Calculated properties

1. ordered InP0.25As0.75 in No. 215: r2SCAN meta-GGA lattice constant a 6.057 Å, density 5.344 g/cm³, mean distance to the nearest neighbour 2.602 Å, shortest distance from P to its first shell of neighbours 2.580 Å, longest distance from P to its first shell of neighbours 2.580 Å
2. CdMnTe2 in No. 47: DFT (PBEsol) largest spin moment on one atom 3.993 μB
3. Pb3ZrHf2O9 in Cmmm: DFT (PBEsol) calculated band gap 2.38 eV
4. ordered Mg0.6Zn0.4O in No. 139: PBEsol+U volume 9.2 Å³/atom
5. rock-salt ScS in Fm-3m: DFT (PBE) volume 17.7 Å³/atom [experimental value: volume = 17.23 Å³/atom (diffraction)]
6. palladium silicide in No. 58: PET-OMat-S (machine-learned potential) (remark: doubtful: it relaxed to a cell whose proportions differ from the given one's by over 8%) formation energy -0.46 eV/atom [experimental value: Pd2Si (P-62m): formation enthalpy = -0.828 eV/atom (298 K)]
7. Mn2CoCuSb2 in No. 160: PET-OMat-S (machine-learned potential) volume 17.6 Å³/atom
8. ordered CdS0.5Se0.5 in No. 115, (001)-plane biaxial strain: -1.5%: HSE06@PBE calculated band gap 1.61 eV
9. molybdenum diselenide, two-dimensional (2D) nanosheet, uniaxial strain of -2.4% in the sheet plane, transverse to the shortest primitive vector: DFT-LDA electron affinity 3.76 eV
10. Rb2PtC2 in P-3m1, on the lattice of Cs2PtC2: DFT (PBEsol) (remark: without LO-TO splitting) highest zone-center phonon 1775 cm-1 [experimental value: unstrained Rb2PtC2 (P-3m1): highest zone-centre phonon = 1833 cm⁻¹ (powder, Raman)]
11. rhombohedral BTO: GW (G0W0@PBE) calculated band gap 3.80 eV [experimental value: BaTiO3 (tetragonal, P4mm): band gap = 3.3 eV]
12. orthorhombic zinc germanium nitride in No. 33: DFT-LDA energy relative to the P21/c structure -90.08 meV/atom
13. rutile stannic oxide in No. 136, +3% uniaxial deformation along [001]: rigid-ion Morse (force field) lowest optical phonon at the zone centre (negative if imaginary) 169.2 cm⁻¹
14. Zr3V2MnB6 in No. 71: DFT (PBE) formation energy -0.23 eV/atom
15. α-Zr in P63/mmc, +1% uniaxial strain along [11-20]: PET-OMat-S (machine-learned potential) volume 23.5 Å³/atom [experimental value: unstrained Zr (P63/mmc): volume = 23.28 Å³/atom (diffraction)]
16. ordered AlP0.75As0.25 in No. 38, -1.2% uniaxial deformation along [010]: HSE06 hybrid DFT calculated band gap 2.00 eV